Computed values

With GGA-PBEsol, we obtain for AlGaInN3 [No. 9] a highest zone-centre vibration of the computed cell of 692.7 cm⁻¹ and an energy relative to the Cm order with 71% unlike pairs of -0.389 meV/atom.

With GGA-PBEsol, we obtain for NiTi2HfSi4 [No. 6] (uniaxial ε_[001] = -1.5%, ε⊥ = 0) a mean distance to the nearest neighbour of 2.447 Å, a shortest distance from Si to its first shell of neighbours of 2.270 Å and a longest distance from Si to its first shell of neighbours of 2.773 Å.

With vdW-DF, we obtain for SnTi2SrBa2O9 [No. 65] (remark: doubtful) a hole mass (harmonic mean over directions) of 1.303 m_e.

With rVV10, we obtain for SnSe [No. 63] (uniaxial ε_[100] = -1.5%, ε⊥ = 0) an energy relative to the unstrained cell of 1.620 meV/atom and a uniaxial stress, positive in tension of -1.238 GPa.

Calculations on MoSi2C3 [No. 44] (-2.25% [100] uniaxial strain) with MACE-MPA-0 (machine-learned potential) yield a volume of 11.3 Å³ per atom.

Calculations on InGaNAs [P3m1] (+3.6% uniaxial strain along [1-100], other dimensions held) with GGA-PBEsol yield a mean distance to the nearest neighbour of 2.248 Å, a shortest distance from As to its first shell of neighbours of 2.541 Å and a longest distance from As to its first shell of neighbours of 2.565 Å.

With PBE+U, we obtain for Cr2MnO5 [No. 63] a magnetic moment of 1.12 μB per atom.

With PET-OMat-S (machine-learned potential), we obtain for ordered Sn0.125Si0.875 [No. 38] a shear modulus (Hill average) of 50.04 GPa, a Young's modulus (Hill average) of 123.5 GPa, a Poisson's ratio (Hill average) of 0.234, a Vickers hardness (empirical estimate) of 7.556 GPa, a longitudinal speed of sound in a polycrystal of 6.972 km/s and a transverse speed of sound in a polycrystal of 4.109 km/s.

With r²SCAN, we obtain for Ru2SrAs2 [No. 139] (remark: without LO-TO splitting) a highest zone-center phonon of 279 cm⁻¹.

With GGA-PBE, we obtain for Ta5N6 [No. 193] (+0.8% [11-20] uniaxial strain) a lattice constant c of 10.43 Å, a density of 13.27 g/cm³, a mean distance to the nearest neighbour of 2.154 Å, a shortest distance from Ta to its first shell of neighbours of 2.139 Å, a longest distance from Ta to its first shell of neighbours of 2.212 Å and a mean transverse strain of -0.199 %. Experiment gives unstrained Ta5N6 (hexagonal, P63/mcm) a = 5.213, c = 10.426 Å.

Calculations on B2NP [No. 160] with GGA-PBEsol yield a formation energy of -0.35 eV per atom.

Calculations on ordered Hf0.5Ti0.5GeO4 [No. 25] (+2% [010] uniaxial strain) with PBE+D3(BJ) yield a lattice constant a of 3.050 Å, a lattice constant b of 3.754 Å, a lattice constant c of 11.85 Å, a density of 6.114 g/cm³, a mean distance to the nearest neighbour of 1.895 Å and a shortest distance from O to its first shell of neighbours of 1.807 Å.

With GGA-PBEsol, we obtain for AlGa2P2As [No. 156] (lattice fixed to that of In2AlP2As) a shear modulus (Hill average) of 39.65 GPa, a Young's modulus (Hill average) of 87.69 GPa, an elastic constant C11 of 94.80 GPa, an elastic constant C12 of 11.66 GPa and an elastic constant C13 of 5.74 GPa.

With GGA-PBE, we obtain for ordered Mg0.25Cd0.25Zn0.5O [No. 38] a computed smallest direct gap of 0.738 eV.

Calculations on ordered Sn0.25Ge0.375Si0.375 [No. 6] with r2SCAN+rVV10 (remark: doubtful: it includes the strain energy of another functional's geometry) yield a formation energy of 0.12 eV per atom.

With GW (G₀W₀@PBEsol), we obtain for ordered Mg0.5Hg0.5Se0.5Te0.5 [No. 160] a computed band gap of 0.84 eV.

With PET-OMat-S (machine-learned potential), we obtain for PbCaLi [No. 187] a volume of 26.3 Å³ per atom. In experiments on PbCaLi (P-6m2), the volume is 25.73 Å³/atom (293 K, diffraction).

With rVV10, we obtain for rhombohedral WS2 (remark: without LO-TO splitting) a highest zone-center phonon of 412 cm⁻¹. Experiment gives WS2 (P63/mmc) a highest zone-centre phonon of 438.3 cm⁻¹ (powder, 300 K, infrared reflectance).

With GGA-PBEsol, we obtain for HfTi4N5 [I4/m] (on the lattice of HfZr4N5) a density of states within about 0.2 eV of the Fermi level of 0.554 states/eV per atom.

Calculations on MgNaSb [No. 129] with GGA-PBEsol yield a lowest optical phonon at the zone centre (negative if imaginary) of 75.79 cm⁻¹.

Calculations on SnTaSi [No. 153] with GGA-PBEsol yield a density of states within about 0.2 eV of the Fermi level of 0.427 states/eV per atom.

With GGA-PBEsol, we obtain for Al3Mn [No. 221] a lowest optical phonon at the zone centre (negative if imaginary) of 203.7 cm⁻¹.

Calculations on Al3In3P4As2 [No. 8] ((010) in-plane biaxial strain of +1.6%, no out-of-plane cell relaxation) with GGA-PBEsol yield an electron effective mass of 0.10 electron masses.

Calculations on SnNi4Hf [No. 216] ((001) in-plane biaxial strain of +2%, no out-of-plane cell relaxation) with r²SCAN yield a mean distance to the nearest neighbour of 2.570 Å, a shortest distance from Hf to its first shell of neighbours of 2.846 Å and a longest distance from Hf to its first shell of neighbours of 3.000 Å.